## LiBeSb in P63mc
HSEsol results
calculated band-gap energy: 1.25 eV

## trigonal Zn₃In₂S₆ in P3m1
DD-RSH-CAM with spin-orbit coupling results
calculated band-gap energy: 1.10 eV
measured: optical gap = 2.74 eV (extrapolated as for an indirect gap, at room temperature, by diffuse reflectance, on a powder)

## LuBiWO6 in Pc
HSE06 results
calculated band-gap energy: 3.89 eV

## CsAg2PS4 in C2
HSE06 results
calculated band-gap energy: 2.74 eV